SnRh5YP2 (P4/mmm), silicon on the tin site (SiSn), 1 in 4 by HSE06 → substitution energy 0.5 eV
ordered Hf0.6Zr0.4S1.2Se0.8 (P3m1), neutral selenium vacancy defect (VSe) (site 3 of 4), 45-atom cell by HLE16 → total magnetization of the cell 1.998 μ_B, maximum local spin moment 0.552 μ_B
Sc4Sb2PS (P2/m), neutral scandium vacancy defect (VSc) (next to 2 P, 1 S and 3 Sb), 32-atom cell by PBEsol → DOS within ~0.4 eV of EF 0.401 states/eV per atom
ordered InP0.5As0.25Sb0.25 (Pmm2) by HISS → theoretical largest eigenvalue gap in the neighborhood of the Fermi level 0.760 eV, theoretical E_LUMO − E_HOMO 0.760 eV
GdMnO3 (Pnma), (100) surface, 11.1 Å film by HSE06 (remark: not the ground state) → ionization potential 5.1 eV
Ba2OFAt (C2/m), K substituting for Ba (5-fold site), 1 in 12 by r2SCAN0 → theoretical largest eigenvalue gap in the neighborhood of the Fermi level 2.537 eV, theoretical E_LUMO − E_HOMO 1.969 eV, total magnetization of the cell 1 μ_B, maximum local spin moment 0.842 μ_B
V3Nb3GeSi2 (P-62m) by SevenNet-l3i5 (machine-learned potential) → volume per atom 15 Å³/atom
Nb5Se4 (I4/m) by r2SCAN → DOS within ~0.2 eV of EF 0.513 states/eV per atom
InCaGe (P63/mmc) by SevenNet-l3i5 (machine-learned potential) → c44 18.81 GPa, Poisson's ratio (Voigt–Reuss–Hill average) 0.388
wolframite-type ScNbO4 (P2/c), V substituting for Nb, 1 in 8 by optB88-vdW → theoretical largest eigenvalue gap in the neighborhood of the Fermi level 2.619 eV, theoretical E_LUMO − E_HOMO 2.619 eV [experiment: undoped ScNbO4 (monoclinic wolframite-type, P2/c): band gap = 4.8 eV (powder, UV-vis diffuse reflectance)]
ordered Mg0.2Cd0.2Zn0.6Te (R3m), (11-20) slab, 4.4 Å film by PBEsol → E_vac − E_CBM 3.1 eV
ordered In0.5Al0.5As0.25Sb0.75 (P1), (010) slab, 8.8 Å film by r2SCAN → ionization potential 5.0 eV